Calculations on a Si<sub>As</sub> center in CuAsSe (Pnma) (1 out of 8) with SevenNet-0 (machine-learned potential) yield an energy of substitution of -0.21 eV.
Calculations on PtTa<sub>2</sub>Te<sub>6</sub> (C2/m) with optB88-vdW yield a density of states within about 0.4 eV of the Fermi energy of 0.275 states/eV per atom.
Calculations on Zn3Ga3Al (R-3) with DFT (PBEsol) yield a density of states within about 0.4 eV of the Fermi energy of 0.292 states/eV per atom.
With r2SCAN+rVV10, we obtain for a V<sub>Au</sub><sup>0</sup> center (12-fold site) in CaAu<sub>6</sub>Ge<sub>2</sub> (P4/mmm) (36-atom supercell) a density of states within about 0.4 eV of the Fermi energy of 0.286 states/eV per atom.
Calculations on neutral Cu in an interstitial position (Cuᵢ) in KZn₂BO₃Br₂ (R32, rhombohedral) (supercell of 36 atoms) with r2SCAN+D4 yield a calculated largest E<sub>g</sub> near the Fermi energy of 2.413 eV and a calculated occupied-unoccupied gap of 0.000 eV. When undoped KZn2BO3Br2 (R32) is measured, the optical gap is 5.93 eV (UV absorption).
With PBEsol+D3, we obtain for I substituting for S in NaLiH2S2 (C2) (1 in 8) (remark: doubtful) a net μ<sub>spin</sub> per cell of 0.333 μB.
With r2SCAN meta-GGA, we obtain for a Mn<sub>Nb</sub> center in lithium niobite (LiNbO<sub>2</sub>) (1 out of 8) a length of lattice vector a of 2.903 Å, a unit-cell edge length c of 10.39 Å, an average of the 6 shortest interatomic distances from the doping site of 2.169 Å and a relative change in mean atomic volume of -0.400 %.
Calculations on a v<sub>Pd</sub><sup>0</sup> center (site 5 of 5) in VCrPd<sub>14</sub> (P4/mmm) (32-atom supercell) with HSE12s yield a density of states within about 0.4 eV of the Fermi energy of 0.496 states/eV per atom, a spin polarization ratio near the Fermi energy of 45.29 % and a largest on-site spin moment of 3.678 μB.
Calculations on Zr substituting for Ag in chalcopyrite AgGaSe2 (I-42d) (1 in 8) with r2SCAN meta-GGA (remark: doubtful: the moment doesn't fit the electron count, so bands are partly filled on this k-mesh) yield a net μ<sub>spin</sub> per cell of 1.897 μB and a largest on-site spin moment of 0.967 μB.
With r2SCAN meta-GGA, we obtain for a Sn<sub>Pt</sub><sup>0</sup> center (8-fold site) in Pt<sub>2</sub>Ni<sub>3</sub>Sn<sub>4</sub> (P3m1) (36-atom supercell) a mean outward displacement of first-shell atoms from the defect site of 0.131 Å and a largest displacement of a host atom of 0.213 Å.
Calculations on a Ta<sub>Cu</sub> center in CuBC<sub>4</sub>N<sub>4</sub> (P-43m) (1 out of 4) with HSE06 hybrid DFT yield a calculated largest E<sub>g</sub> near the Fermi energy of 2.237 eV and a calculated occupied-unoccupied gap of 1.393 eV.
Calculations on a neutral N vacancy (next to 1 Ga and 3 Si) in Zn3Ga2Si3N8 (Cmm2) (32-atom cell) with HSE06 hybrid DFT yield a calculated occupied-unoccupied gap of 0.000 eV.
Calculations on a V<sub>S</sub><sup>0</sup> center (site 3 of 6) in CdZn<sub>7</sub>S<sub>6</sub>Te<sub>2</sub> (P3m1) (48-atom cell, μ<sub>i</sub> = μ<sub>i</sub>(pure element)) with r2SCAN+rVV10+SOC (remark: doubtful: it includes the strain energy of another functional's geometry) yield a ΔE<sub>f</sub> of 4.11 eV.
Calculations on O substituting for N in Cr3PdN (Pm-3m) (12.5% O) with vdW-DF2 (remark: not the ground state; doubtful) yield a density of states within about 0.4 eV of the Fermi energy of 1.261 states/eV per atom.
With PET-OMAD-S+D3(BJ) (machine-learned potential), we obtain for PbHgZnS<sub>3</sub> (C2) an E<sub>f</sub> of -0.48 eV/atom.
With HSE06 hybrid DFT, we obtain for a Te<sub>P</sub> center in a sheet of P (1 out of 48) an energy of substitution of 1.64 eV.